Experiment gives unstrained BaFeO3 (cubic perovskite, Pm-3m) a saturation moment per atom of 0.7 μB (powder, in a saturating field, magnetisation). With PBEsol, we obtain for cubic BaFeO3 (uniaxial [111] strain of +2.4%) a net magnetic moment of 0.7 μB/atom. Measurements on Co0.5Ni0.5 (alloy, fcc, Fm-3m) find a saturation moment per atom of 1.173 μB (298 K). With PBEsol+SOC, we obtain for CoNi (P-3m1, No. 164) a net magnetic moment of 1.1 μB/atom. Calculations on Fe3CoNi2 (C2/m, No. 12) with PBEsol yield a net magnetic moment of 1.7 μB/atom. With PBEsol, we obtain for Zr2RhCo (R-3m, No. 166) a net magnetic moment of 0.0 μB/atom. With PBEsol, we obtain for Pt2Ni2CoRu3 (I4mm) a net magnetic moment of 0.1 μB/atom. Calculations on Ni9AuSn2 (P4/mmm, No. 123) with PBEsol yield a net magnetic moment of 0.1 μB/atom. Calculations on ordered Mg0.5Cd0.5Mn2SSe2 (P1, No. 1) (fixed MgCdZn4S2Se4 cell) with PBEsol yield a net magnetic moment of 1.7 μB/atom. With PBEsol+SOC, we obtain for TbFe4Au (F-43m, No. 216) a net magnetic moment of 2.5 μB/atom.